Th2S3-type titanium sesquioxide; r2SCAN+DMFT at 600 K, paramagnetic; maximum root-mean-square z component of the instantaneous local moment in DMFT: 1.32 μ_B; largest dynamically screened local magnetic moment along a single axis in the paramagnetic phase (DMFT): 0.06 μ_B
YInO3 (yttrium indate) [P63/mmc, hexagonal]; r2SCAN+rVV10; average volume per atom: 14.0 Å³/atom; vs experiment: YInO3 (P63cm): volume 13.86 Å³/atom (diffraction)
Ti6SiN4 [Cmcm, orthorhombic]; r²SCAN; shear modulus: 133 GPa; modulus of elasticity: 333 GPa
Ni2SbTe [P-6m2, hexagonal]; GGA-PBEsol; K0: 124 GPa
(103) Mg2RuO4 surface [P4122, tetragonal]; r²SCAN (remark: may be polar); surface energy per unit area: 1.61 J m-2
CsCl-type IrGa, compare: structure; GGA-PBEsol; GGA-PBEsol bandgap Eg: 0.00 eV
Li2Mg3Cl8 [R-3m]; HSE; calculated bandgap: 6.51 eV
pyrophanite (manganese(II) titanate); r2SCAN+U; max. atomic moment: 4.16 μ_B; saturation magnetization: 0.00 T; FM stabilisation energy against the most favourable competing order: -29 meV per magnetic atom; vs experiment: ordered moment 4.6 μB (for Mn, neutron diffraction)
Fe6CoAl [P4/mmm, tetragonal]; r2SCAN+DMFT at 600 K with a fixed double counting; smaller of the magnetic-ion shares of the valence and conduction band edge states in DMFT, taken as 0 when no gap exists or a wide band sets it: 0.00 %; mean persistent Fe moment (DMFT): 1.58 μ_B
Nb5S4 [I4/m]; PBEsol+DMFT at 600 K with a fixed double counting, paramagnetic; DMFT-calculated electronic gap of the paramagnet: 0.0 eV; DFT+DMFT mass enhancement factor: 1.11; Sommerfeld coefficient γ per formula unit from DMFT: 12.3 mJ/(mol K²); DMFT local moment μ_loc (instantaneous): 1.691 μ_B; long-lived local magnetic moment (DMFT): 0.09 μ_B
Sr2PdO3 [Immm, orthorhombic]; HSE; calculated bandgap: 2.05 eV
Co3TeO6 [C2/c]; r2SCAN+U; average volume per atom: 11.3 Å³/atom; vs experiment: volume 11.28 Å³/atom (292 K, diffraction)
TlDyS2 [R-3m]; G0W0 with the Wannier-Mott model (from r2SCAN) (remark: estimated for the indirect exciton, with the direct one at 3.65 eV, and with the binding by the Wannier-Mott model; 4f levels left out); calculated optical energy gap from BSE on top of G0W0: 2.48 eV
SrCuZn3 [Cmcm, orthorhombic]; r²SCAN; average volume per atom: 19.4 Å³/atom
Ca3TeO6 (tricalcium tellurate) [R-3, rhombohedral]; HSE; calculated lowest direct bandgap: 5.26 eV
NaFeTi3O8 [Cm, monoclinic]; r2SCAN+U; crystal density: 4.00 g/cm^3; energy relative to competing phases: 1 meV/atom; vs experiment: NaFeTi3O8 (freudenbergite, C2/m): density 3.97 g/cm³ (calculated from X-ray cell)